First-principles data

As measured, TiBO3 (R-3c) has a volume of 9.42 Å³/atom (diffraction).
Q: What does CHGNet 0.3.0 (machine-learned potential) give for calcite-type TiBO₃?
A: The volume is 9.6 Å³ per atom.

Task: estimate the DFT (PBEsol) result for the Pt-Ni compound PtNi₆ (space group C2/m, No. 12) (AFM, alternating (010) planes).
Answer: volume 11.1 Å³ per atom

In experiments on C (Fd-3m), the volume is 5.67 Å³/atom (diffraction).
Task: estimate the SCAN result for diamond (C).
Answer: volume 5.6 Å³ per atom

Task: estimate the DFT (PBE) result for Ge3 Pb1 Si2 (space group Cm, No. 8) (biaxial ε∥ = +2.25%, (100) plane).
Answer: volume 26.0 Å³ per atom

As measured, Ge2 N2 O1 (Cmc21) has a volume of 13.68 Å³/atom (diffraction).
Q: What does SevenNet-l3i5 (machine-learned potential) give for Ge2 N2 O1 (space group Imm2, No. 44)?
A: The volume is 14.2 Å³ per atom.

Experimentally, unstrained Cd1 Cs2 O6 Se2 (R-3m) has a volume of 18.52 Å³/atom (298 K, diffraction).
Q: What does PET-OMat-S (machine-learned potential) give for Cd1 Cs2 O6 Se2 (space group R3̄m, No. 166) (biaxial ε∥ = -1.5%, (101̄0) plane)?
A: The volume is 19.4 Å³ per atom.

Task: estimate the SevenNet-0 (machine-learned potential) result for Au2 In2 O3 S3 (space group C2, No. 5) (biaxial ε∥ = +2%, (100) plane).
Answer: volume 19.4 Å³ per atom

Q: What does MACE-MPA-0 (machine-learned potential) give for SrSnS₃ (strontium tin sulfide) (space group P6₃mc, No. 186)?
A: The volume is 26.5 Å³ per atom.

Task: estimate the DFT (PBEsol) result for AgBiO₂ (silver bismuth oxide) (space group P6₃/mmc, No. 194).
Answer: volume 18.1 Å³ per atom

In the lab, unstrained ZnSiO3 (C2/c) shows a volume of 11.05 Å³/atom (diffraction).
Task: estimate the rigid-ion Morse (force field) result for ilmenite-type ZnSiO₃ (uniaxial strain ε = +0.75% along [11̄00]).
Answer: volume 9.1 Å³ per atom

Task: estimate the PET-MAD-S 1.6 (machine-learned potential) result for CdIn₂Se₄ (cadmium indium selenide) (space group Fmm2, No. 42).
Answer: volume 29.1 Å³ per atom

Task: estimate the MACE-MPA-0 (machine-learned potential) result for Al1 In3 P3 Sb1 (space group R3m, No. 160).
Answer: volume 27.1 Å³ per atom

In experiments on unstrained BN (F-43m), the volume is 5.91 Å³/atom (diffraction).
Q: What does revPBE give for w-BN (space group P63mc) (-0.8% biaxial strain in the (10-10) plane)?
A: The volume is 5.9 Å³ per atom.

Q: What does DFT (PBEsol) give for Ge1 Pd1 Pt1 Si1 (space group P2₁/m, No. 11)?
A: The volume is 15.4 Å³ per atom.

Q: What does DFT (PBE) give for C3 N5 Nb8 (space group Pmmm, No. 47) (biaxial ε∥ = +1%, (001) plane)?
A: The volume is 11.1 Å³ per atom.

Q: What does SevenNet-0 (machine-learned potential) give for rock-salt InSe (space group Fm3̄m, No. 225) (at 1 GPa)?
A: The volume is 25.6 Å³ per atom.